Computed values

orthorhombic NaCaMnO$_4$ (space group No. 63), start: r²SCAN
functional: G0W0@r²SCAN
G₀W₀(r²SCAN) bandgap: 3.72 eV
minimum spin-conserving direct band gap (r2SCAN+G0W0): 3.85 eV
CBM spin splitting (G0W0, r²SCAN starting point): 0.00 eV
exchange splitting of the valence band maximum from G₀W₀ on top of r²SCAN: 0.00 eV

monoclinic Cu$_2$CdSiSe$_2$S$_2$ (space group No. 5)
functional: hybrid DFT (HSE06)
theoretical band-gap energy: 1.88 eV

hexagonal KNi$_2$Ga$_9$(10$\bar{1}$1) slab (space group No. 191), no spin
functional: DFT (r2SCAN)
surface energy per unit area: 0.74 J/m2

greenockite (CdS), (21$\bar{3}$0)-oriented surface
functional: r²SCAN+rVV10
surface energy per unit area: 0.55 J/m2

trigonal HgSb$_2$ (space group No. 164)
functional: r²SCAN+rVV10
heat of formation: 0.04 eV per atom

CaTi2O4 (space group Cmcm)
functional: DFT (r2SCAN)
atomic volume: 10.7 Å³/atom
observed: volume = 10.87 Å³/atom (diffraction)

cubic perovskite BaMoO$_3$ (space group No. 221)
functional: DFT (r2SCAN)
optical transmission window width above the lowest-energy plasmon: 1.29 eV
chroma: 72
color coordinate L*: 75
color coordinate a*: -2
b* (yellowness/blueness): 72
smallest principal plasma frequency ħω_p: 1.80 eV

stibnite Sb2S3 (space group Pnma)
functional: PBEsol, with the gap widened to HSE06's
electronic dielectric constant with a scissor shift to the HSE06 band gap: 11.2
total (electronic + ionic) dielectric constant with the gap shifted to that of HSE06: 66.5

CdSiAsP (space group Cc), start: r²SCAN, carriers: holes
functional: G0W0@r²SCAN
single-shot GW effective mass of holes in the lightest direction: 0.18 mₑ
one-shot GW effective mass of holes in the heaviest direction: 0.71 mₑ
assured hole density-of-states effective mass (G0W0): 0.37 mₑ
G0W0 Fermi surface complexity factor for holes: 1.1
assured hole Fermi-surface complexity factor N$_v$*K* at the G₀W₀ level: 1.1

tetragonal CaSnAs (space group No. 129)
functional: r²SCAN+rVV10
mass density: 4.84 g/cc
E$_{compound}$ − E$_{competing}$ phases: -13 meV per atom
atomization energy per atom: 3.79 eV per atom
Fermi-level density of states: 0.24 per eV per atom

Hf4ZrC4 (space group C2/m), (001) surface
functional: DFT (r2SCAN)
E$_{vac}$ − E$_F$: 3.38 eV

inverse trirutile Mn2TeO6 (space group P21/c)
functional: DFT (r2SCAN)
theoretical band-gap energy: 0.09 eV

Sr2GdCu2NbO8 (space group I4/mcm)
functional: PBEsol+U, on the structure from r²SCAN+U
optical dielectric constant: 6.50

chalcopyrite AgAlS$_2$ (space group No. 122)
functional: B3LYP
theoretical direct gap E$_g$^dir: 3.42 eV
theoretical E$_g$^SOC: 3.35 eV
mass density: 3.70 g/cc
E$_{compound}$ − E$_{competing}$ phases: -92 meV per atom
observed: band gap = 3.13 eV (single crystal, room-temperature gap), density = 3.94 g/cm³ (chalcopyrite)

orthorhombic Zn$_2$SiO$_5$ (space group No. 44)
functional: DD-r²SCANH with spin-orbit coupling
theoretical band-gap energy: 6.66 eV

rhombohedral ZnInPSe (space group No. 160)
functional: Boltzmann equation in r²SCAN+rVV10
off-diagonal share of the lattice thermal conductivity at 300 K from r2SCAN Boltzmann transport: 0.47 %
κ$_L$ anisotropy (max/min) at 300 K from the r²SCAN phonon BTE: 1.15
lattice thermal conductivity along the least conductive direction at 300 K (BTE, r2SCAN): 14.31 W/m-K
mean phonon Γ/ω at 300 K (r2SCAN BTE): 0.75 %
average κ$_{lat}$ (r2SCAN+vdW, 300 K): 15.7 W/m-K

monoclinic AuSbTe (space group No. 15)
functional: r²SCAN+rVV10
atomic volume: 27.2 Å³/atom

tetragonal AgIn$_5$Se$_8$ (space group No. 111)
functional: derived from AMSET without the carriers' screening of phonons (r²SCAN's bands fitted to HSE06's, with spin-orbit coupling), and from the phonons' Boltzmann equation (r²SCAN+rVV10)
ZT_max (n-type, T = 600 K, κ$_{ph}$ scaled from 300 K): 0.23

tetragonal NaIn$_2$Ga (space group No. 123)
functional: DFT-PBEsol
mass density: 5.90 g/cc
E$_{compound}$ − E$_{competing}$ phases: 74 meV per atom
Fermi-level density of states: 0.46 per eV per atom

orthorhombic AuAlTe$_2$ (space group No. 72)
functional: DD-RSH-CAM with spin-orbit coupling
theoretical band-gap energy: 1.55 eV

Hg5Pb (space group Pmmn), (130) surface
functional: DFT-PBEsol
surface energy per unit area: 0.30 J/m2

orthorhombic Ba$_2$CuS$_3$ (space group No. 63)
functional: DFT (r2SCAN)
heat of formation: -1.61 eV per atom

Cu2ZnSnTeSe3 (space group P1)
functional: DFT (r2SCAN)
mass density: 5.74 g/cc
E$_{compound}$ − E$_{competing}$ phases: 24 meV per atom
atomization energy per atom: 3.21 eV per atom

triclinic Ni$_8$GeSi$_7$ (space group No. 2)
functional: r²SCAN, quasi-harmonic to first order
mean linear thermal expansion coefficient at 300 K from r2SCAN: 9.6 ppm/K
mean α$_L$ (r²SCAN, 300–1000 K): 10.73 ppm/K
average Grüneisen parameter at 300 K (r2SCAN): 1.63
r2SCAN thermal pressure coefficient at 300 K: 4.92 MPa/K

sulfospurrite (Ca$_5$Si$_2$O$_8$(SO$_4$))
functional: Boltzmann equation in r²SCAN
off-diagonal share of the lattice thermal conductivity at 300 K from r2SCAN Boltzmann transport: 56.00 %
mean fractional phonon linewidth ⟨Γ/ω⟩ at T = 300 K from r²SCAN: 4.7 %

chalcopyrite MgSiP$_2$(110) slab (space group No. 122)
functional: DFT (r2SCAN)
ionization energy: 5.64 eV

orthorhombic Sr$_2$Ga$_2$S$_5$ (space group No. 61)
functional: DFT (r2SCAN)
theoretical band-gap energy: 3.16 eV

cubic RuGa$_{12}$ (space group No. 229)
functional: DFT (r2SCAN)
atomic volume: 17.2 Å³/atom

Mg2InSbN4 (space group Pc), temperature: 900, bands: hse06, carriers: electrons, doping: 19
functional: strained cells' stresses (r²SCAN)
longitudinal modulus C$_L$ as entered in AMSET: 214 GPa

Er2Si4CN6 (space group P21/c)
functional: DFT (r2SCAN)
remark: 4f moments left out
net magnetization: 0.00 μB per atom

Cu2GaAlO4 (space group P-3m1), temperature: 300, bands: hse06, carriers: holes, doping: 19
functional: phonons at Γ and the response to a field (r²SCAN)
relative permittivity ε$_r$ (static, AMSET input): 9.4
effective phonon energy for polar optical scattering: 78 meV

orthorhombic Li$_2$LaAu(101) slab (space group No. 59)
functional: DFT (r2SCAN)
surface energy per unit area: 0.68 J/m2